Simulation summary

According to DFT-PBE, ScFe3Mn3Sn6 (P6mm) ((0001)-plane biaxial strain: +1.5%) has a spin polarisation near the Fermi level of -27.72 %, a max. atomic spin moment m_s of 2.560 μ_B, a strain energy of 4.711 meV per atom and a mean in-plane stress (negative in compression) of 3.252 GPa.
According to DFT-PBEsol, a sheet of WMoS4 (+2.25% biaxial strain in its plane) has an ionisation energy of 5.8 eV.
At the DFT (LDA) level, Ca2TiMnO6 (P4/mmm) (under 4 GPa) (remark: not the ground state) shows a volume of 10 A^3/atom.
At the DFT-r2SCAN level, Mn (Fm-3m) shows a N(E) within ~0.2 eV of E_F of 1.282 states/eV per atom and a mean Fermi velocity ⟨v_F⟩ of 4.360 10⁵ m/s.
At the PET-MAD-S 1.6 (machine-learned potential) level, a two-dimensional (2D) nanosheet of ordered SnPbS1.5Te0.5 (remark: doubtful: it includes the strain energy of another functional's geometry) shows a formation energy from the elements of -0.5 eV atom⁻¹.
According to PET-OMat-S (machine-learned potential), Mn3PtN (P-4m2) has a volume of 13 A^3/atom. As measured, Mn3PtN (Pm-3m) has a volume of 12.53 Å³/atom (diffraction).
At the PBE+D3(BJ) level, Mo2ReS6 (Cm) ((001) in-plane biaxial strain of -4.5%, no out-of-plane cell relaxation) shows a N(E) within ~0.2 eV of E_F of 0.300 states/eV per atom, a strain energy of 51.71 meV per atom and a mean in-plane stress (negative in compression) of -13.24 GPa.
At the DFT-PBEsol level, hcp aluminum ((0001) in-plane biaxial strain of +1%, no out-of-plane cell relaxation) (remark: without LO-TO splitting) shows a maximum zone-center phonon frequency (no LO-TO splitting) of 302 cm^-1.
According to PET-OMat-S (machine-learned potential), CaEuAl8 (Cmmm) has a Voigt–Reuss–Hill shear modulus of 21.75 GPa and a Young's modulus (Voigt–Reuss–Hill average) of 57.84 GPa.
At the DFT-PBEsol level, LiTa3O8 (Pmmn) shows an electron band mass of 1.02 mₑ.
According to DFT-PBEsol, tantalum pentoxide (Ta2O5) (Pmmn) ((001)-plane biaxial strain: +1.2%) has a cell parameter a of 3.891 Å, a unit cell dimension b of 13.17 Å, a unit-cell edge length c of 3.860 Å, a ρ of 7.417 g/cc, an average nearest-neighbor distance of 1.951 Å and a shortest bond length from Ta to its first coordination sphere of 1.924 Å. Measurements on unstrained Ta2O5 (phase not stated) find a density of 8.2 g/cm³ (printed as specific gravity).
According to DFT-PBE, distorted inverse spinel lithium copper vanadate has a max. atomic spin moment m_s of 0.586 μ_B. As measured, it has an ordered moment of 0.31 μB (orthorhombically distorted inverse spinel, single crystal, for Cu, elastic neutron diffraction).
According to PET-OMAD-S (machine-learned potential), Sn4C3Ge (Amm2) has an incompressibility of 97 GPa.
At the PBEsol+D3(BJ) level, bismuth oxyselenide (Bi2O2Se) (I4/mmm) (ε_[001] = -1.6%, uniaxial) shows a wavenumber of the lowest-lying optical phonon at the Brillouin zone centre (negative if imaginary) of 77.12 cm^-1.
At the DFT-r2SCAN level, Li3Fe2Si2O8 (Pc) shows a magnetic moment of 0.0 Bohr magnetons per atom.
At the DFT-PBEsol level, Rb2WI6 (Fm-3m) (remark: without LO-TO splitting) shows a maximum zone-center phonon frequency (no LO-TO splitting) of 170 cm^-1.
According to SevenNet-l3i5 (machine-learned potential), ordered NiGe0.25Si0.75 (Pm) (remark: without LO-TO splitting) has a maximum zone-center phonon frequency (no LO-TO splitting) of 362 cm^-1.
According to PBE+U, Gd3Cu8Al (P6_3/mmc) has a cell parameter a of 5.278 Å and a unit-cell edge length c of 16.78 Å.
At the DFT-PBEsol level, K2LiFeH6 (P4/mmm) shows a calculated E_g of 0.0 eV.
According to MACE-MPA-0 (machine-learned potential), HfW3S4O4 (Cmmm) (remark: doubtful: it relaxed to a cell whose proportions differ from the given one's by over 8%; without LO-TO splitting) has a maximum zone-center phonon frequency (no LO-TO splitting) of 425 cm^-1.
According to SevenNet-0 (machine-learned potential), Sr2SbNbO6 (P4/mmm) has a wavenumber of the lowest-lying optical phonon at the Brillouin zone centre (negative if imaginary) of -66.57 cm^-1.
According to DFT (LDA), antiperovskite Sc3InN has a volume of 17 A^3/atom. Experiment gives it a volume of 17.60 Å³/atom (diffraction).
According to PET-MAD-S 1.6 (machine-learned potential), aluminum nitride (AlN) (remark: without LO-TO splitting) has a maximum zone-center phonon frequency (no LO-TO splitting) of 733 cm^-1. In the lab, AlN (F-43m) shows a highest zone-centre phonon of 646 cm⁻¹ (film, infrared spectroscopic ellipsometry).
At the LAK level, Nb6WC2N5 (P3m1) ((0001)-plane biaxial strain: +1.5%) shows a N(E) within ~0.4 eV of E_F of 0.283 states/eV per atom.
At the revPBE level, a sheet of P (+0.8% biaxial strain in its plane) shows an ionisation energy of 5.0 eV.
According to DFT-PBEsol, germanium diselenide (GeSe2) (I-42d) (ε_[001] = +4.5%, uniaxial) has a calculated E_g of 1.0 eV. When unstrained GeSe2 (amorphous) is measured, the optical gap is 2.1 eV (298 K).
At the PBE+D3(BJ) level, ordered W0.5Mo0.5O2 (Cm) (under 1.5 GPa) (remark: doubtful) shows an electron band mass of 0.64 mₑ.
At the HSE06@PBE level, In2Ga3AlAs6 (Cm) shows a calculated lowest direct band-gap energy E_dir of 0.866 eV.
According to WC, ReO3-type aluminum fluoride ((001)-plane biaxial strain: +1%) has a calculated lowest direct band-gap energy E_dir of 8.040 eV. Measurements on unstrained AlF3 (R-3c) find a band gap of 11.0 eV (approximate value).
According to rigid-ion Morse (force field), alumina (Al2O3) (R3m) (ε_[11-20] = +0.75%, uniaxial) has a volume of 9 A^3/atom. Measurements on unstrained Al2O3 (R-3c) find a volume of 8.47 Å³/atom (300 K, diffraction).
According to DFT-r2SCAN, ordered HgSe0.8Te0.2 (I-4m2) (ε_[001] = -3%, uniaxial) has an avg. transverse strain ε_T of 1.277 %.
According to DFT-PBEsol, silver (Ag) has a polycrystalline transverse sound velocity of 1.831 km/s and a Debye temperature from elastic wave velocities of 240.5 K. Measurements on Ag (Fm-3m) find a transverse speed of sound of 1.66 km/s (polycrystal) and a Debye temperature of 214 K (from elastic constants, from experimental elastic constants).